Crystal & Space group & System & Functional & Volume per atom [Å³/atom] & lab value \\
\hline
ordered PbS0.8Se0.2 & I4/mmm, no. 139 & - & HISS & 26.9 & - \\
NiZn3 & I4/mmm & - & DFT (LDA) & 12.0 & - \\
Hf3NbAl2 & C2/m, no. 12 & - & DFT-PBEsol & 18.6 & - \\
Sc2S3 & R-3, no. 148 & - & DFT-r2SCAN & 21.7 & - \\
ordered Hg0.25Zn0.75S & Cm, no. 8 & - & r2SCAN+D3(BJ) & 20.7 & - \\
Ta2NbAsP2 & Cc & - & DFT-r2SCAN & 16.3 & - \\
TaP & Pnma, no. 62 & - & DFT (LDA) & 15.5 & - \\
Ba2CuSe3 & Immm, no. 71 & - & HISS & 30.1 & - \\
PbCdSn2Se4 & Pmmm, no. 47 & - & mBEEF & 26.8 & - \\
BaN2 & C2/c, no. 15 & - & PET-MAD-S 1.6 (machine-learned potential) & 18.2 & volume 18.39 Å³/atom (295 K, diffraction) \\
V5Pd & Cmmm, no. 65 & under uniaxial strain of -2.25% in the [001] direction & r2SCAN+rVV10 & 13.2 & - \\
ordered Zr0.5Ti0.5N & C2/m, no. 12 & - & SCAN+rVV10 & 10.8 & - \\
NaFe2IO6 & R3, no. 146 & - & SevenNet-0 (machine-learned potential) & 12.4 & - \\
YHf2Al6 & P6/mmm, no. 191 & - & DFT-HSE06 & 18.5 & - \\
Ti2Zr3S4Se6 & P3m1, no. 156 & - & r2SCAN+rVV10 & 23.1 & - \\
L12 CrNi3 & Pm-3m & -1% uniaxial strain along [001] & MEAM (force field) & 11.1 & - \\
Ba4PTe2I & I4/mmm, no. 139 & - & DFT-r2SCAN & 42.5 & - \\
ordered Sn0.5Si0.5O2 & Cmmm, no. 65 & under 5 GPa pressure & PET-OMat-S+D3(BJ) (machine-learned potential) & 9.8 & - \\
PdGeS4 & P2/m, no. 10 & - & rVV10 & 20.3 & - \\
Nb3Ir & Pm-3n & +0.5% biaxial strain in the (001) plane & DFT-PBEsol & 16.8 & unstrained Nb3Ir (Pm-3n): volume 16.89 Å³/atom (diffraction) \\
Sc2Nb2SnGe & Imma & - & DFT-r2SCAN & 20.3 & - \\
4H-SiC & - & biaxial ε_∥ = -2.4%, (0001) plane & PBEsol+D3(BJ) & 9.8 & unstrained SiC (51-layer polytype, R3m): volume 10.34 Å³/atom (diffraction) \\
hafnon (HfSiO4) & - & under uniaxial strain of +0.5% in the [001] direction & r2SCAN+rVV10 & 10.7 & unstrained HfSiO4 (I41/amd): volume 10.73 Å³/atom (diffraction) \\
TaRhCu4 & F-43m, no. 216 & - & TM & 12.5 & - \\